Calculated properties

r2SCAN+rVV10 predicts that K2ReI6 (space group P2_1/c, #14) has a shear modulus of elasticity of 6 GPa and an elastic modulus of 15 GPa. r2SCAN gives Zr2Ni3Be14 (space group R-3m) a density ρ of 4.28 g cm⁻³, a signed distance to the hull of all other phases (positive above) of 15 meV per atom, an atomization energy per atom of 4.46 eV per atom and a density of states at the Fermi level of 0.34 per eV per atom. r2SCAN+U gives CrICl2 (space group C2/m) (remark: the magnetic order is undecided) a site magnetic moment (max.) of 2.84 μ_B, a magnetisation μ_0M of 0.00 T and an E(lowest non-FM order) − E(FM) of 0.0 meV per magnetic atom. r2SCAN+U gives La2MgO4 (space group I4/m) a density ρ of 5.08 g cm⁻³. r2SCAN+rVV10 predicts that CrWO4 (space group C2/m, #12) has a V/N of 10 Å3/atom. r2SCAN gives CuGe2P3 (space group Imm2, #44) a net magnetic moment μ of 0.0 μB per atom. r2SCAN+rVV10 predicts that Cs4BiSbCl12 (space group P4/mmm, #123) has a density ρ of 3.83 g cm⁻³, a signed distance to the hull of all other phases (positive above) of -16 meV per atom and an atomization energy per atom of 3.08 eV per atom. r2SCAN+rVV10 predicts that H4POCl (space group Cm, #8) has a V/N of 13 Å3/atom. r2SCAN+U gives Ti7F27 (space group C2/m, #12) a net magnetic moment μ of 0.0 μB per atom. r2SCAN gives Ta4CoAs (space group I422, #97) a V/N of 16 Å3/atom. r2SCAN+rVV10 gives NaBe2(BO3)F2 (space group C2, #5) a density ρ of 2.51 g cm⁻³, a signed distance to the hull of all other phases (positive above) of 4 meV per atom and an atomization energy per atom of 5.85 eV per atom. r2SCAN gives MoN (space group Pnma, #62) a V/N of 10 Å3/atom. In the lab, MoN (P63mc) shows a volume of 10.01 Å³/atom (diffraction).